We ran GFN1-xTB (tight binding) on BN [P-6m2] (+1% biaxial strain in the (0001) plane) and found that its calculated electronic band gap is 3.89 eV. In experiments on unstrained BN (P-6m2), the optical gap is 6.04 eV (deep-UV cryogenic micro-photoluminescence of the exciton). When Ni2LuB2C [I4/mmm, #139] (at 6 GPa) is calculated with PBE, the calculated electronic band gap is 0.00 eV. As measured, Ni2LuB2C (I4/mmm) at ambient pressure has a band gap of 0 eV (a metal, no gap). We ran HSEsol on NbScCa2O6 [P4/mmm, #123] (at 4.5 GPa) and found that its calculated electronic band gap is 2.56 eV. We ran r2SCAN+rVV10 on Ta2NbSi6 [C222] and found that its calculated electronic band gap is 0.00 eV.